Calculated properties

With r2SCAN, for the best-conducting or the mean polarisation, we obtain for tetragonal Al₂Cu₅Pd [P4/mmm] (remark: above a zero of ε1 at 4.89 eV that is too damped to count) an energy of the lowest-lying plasmon mode for the most conducting or the mean polarization of 15.96 eV.
With r2SCAN, we obtain for tetragonal Sn₂CdMgAs₄ [I4̄] (temperature: 600) a lattice contribution to the c-axis thermal conductivity at 600 K from Boltzmann transport theory at the r2SCAN level of 3.69 W m-1 K-1.
With r2SCAN+rVV10, we obtain for monoclinic NbSeSCl₂ [C2/m] a heat of formation of -1.22 eV atom⁻¹.
Calculations on Zr2TiN3 [Immm] with LDA yield a spin-fluctuation repulsion μ_s of 0.23.
With optB86b-vdW, we obtain for triclinic SnHgAg₂TeSe₃ [P1] a calculated band gap E_g of 0.00 eV.
With r2SCANh, we obtain for CuInTeS [I212121] a calculated E_g^dir of 0.85 eV, a calculated band gap with SOC of 0.73 eV, a density of 5.51 g/cm3 and a signed distance to the hull of all other phases (positive above) of 50 meV/atom.
With HSE06, we obtain for monoclinic Ta₂Mg₄O₉ [P2₁/c] a magnetic moment per atom of 0.00 μB per atom.
Calculations on CuIn3P2S2 [P-4m2] with r2SCAN yield an atomic volume of 23.5 A^3/atom.
Calculations on orthorhombic InZnON [Pca2₁] with r2SCAN yield a heat of formation of -0.83 eV atom⁻¹.
Calculations on spinel Rh₂MgO₄ [Fd3̄m] with r2SCAN yield a r2SCAN-BTE phonon thermal conductivity at 300 K, maximised over all directions of 55.88 W m-1 K-1.
Calculations on tetragonal Pt₂DySi₂ [I4/mmm] with r2SCAN+rVV10 yield an atomic volume of 16.8 A^3/atom.
Calculations on orthorhombic In₂Ag₃K [Cmcm] with phonons alone in r2SCAN, at 300 K yield an electron λ_mfp (300 K, r2SCAN, any SOC correction applied) of 9.0 nm and an intrinsic (phonon-limited) resistivity ρ_e-ph at T = 300 K (r²SCAN plus SOC correction, if any) of 36.81 μΩ-cm.
With r2SCAN, we obtain for Ti8C2N3 [C2/m] a heat of formation of -1.32 eV atom⁻¹.
Calculations on the tetragonal BiGa₂As (1 0 1) surface [I4̄2d] with r2SCAN+rVV10 yield a specific surface energy of 0.79 J m⁻².
With r2SCAN+rVV10, we obtain for the monoclinic BiTlP₂Se₆ (1 0 0) surface [P2₁/c] a specific surface energy of 0.22 J m⁻².
With r2SCAN, we obtain for Zr3TaC4 [Pm-3m] a plasma energy ħω_p (r2SCAN) of 5.06 eV, a line resistivity at 8 nm linewidth and 300 K (square cross-section, r2SCAN) of 29.0 μΩ-cm, an electrical resistivity due to phonon scattering at 77 K, calculated with Ziman's formula and the r2SCAN functional of 2.17 μΩ-cm, a Drude mean free time of electrons at 300 K from the r2SCAN functional of 9.4 fs, a phonon-limited (1/ρ)(dρ/dT) at T = 300 K from r2SCAN of 0.452 % per K and a r2SCAN electrical resistivity anisotropy ratio (max/min) of 1.00.
With r2SCAN, we obtain for zircon-type scandium orthoarsenate [I4₁/amd] an electronic dielectric permittivity ε_el (r2SCAN meta-GGA) of 3.84.
With r2SCAN, we obtain for monoclinic LaP₇ [P2₁/c] an electronic dielectric permittivity ε_el (r2SCAN meta-GGA) of 12.72.
Calculations on rhombohedral Tl₂HgO [R3m] with r2SCAN yield a magnetic moment per atom of 0.00 μB per atom.
Calculations on monoclinic Zn₂MgSe₃ [Cc] with G0W0@r2SCAN yield a calculated direct–fundamental quasiparticle gap difference (G₀W₀, electron–hole interaction neglected) of 0.00 eV.
Calculations on monoclinic In₂Ag₂TeSe₃ [C2] with HSE06 yield an optical birefringence at a wavelength of 248 nm based on the HSE06 electronic structure of 0.380 and a 248 nm refractive index calculated with the HSE06 hybrid functional of 2.77.
With r2SCAN, we obtain for tetragonal ordered Mg₀.₅Zn₀.₅Ga [P4/mmm] a ρ_ph(300 K) along the best-conducting direction (r2SCAN) of 6.80 μΩ-cm, a r2SCAN electrical resistivity anisotropy ratio (max/min) of 1.18, an electrical resistivity due to phonon scattering at 77 K, calculated with Ziman's formula and the r2SCAN functional of 1.44 μΩ-cm, a temperature coefficient of resistivity (TCR) due to electron-phonon scattering at 300 K of 0.347 % per K, a Drude mean free time of electrons at 300 K from the r2SCAN functional of 6.2 fs and a plasma energy ħω_p (r2SCAN) of 10.46 eV.
With r2SCAN+rVV10, we obtain for orthorhombic CdNdCsTe₃ [Cmcm] an atomic volume of 38.3 A^3/atom. Experimentally, CdNdCsTe3 (Cmcm) has a volume of 38.20 Å³/atom (293 K, diffraction).
Calculations on monoclinic RuZnO₄ [P2/c] (gap: HSE06) with r2SCAN with the gap of HSE06, with independent particles yield a layer thickness d (OD = 3, λ = 193 nm) of 88 nm, an optical constant n of the film at a wavelength of 193 nm of 2.18 and a 193 nm k value of the film of 1.19.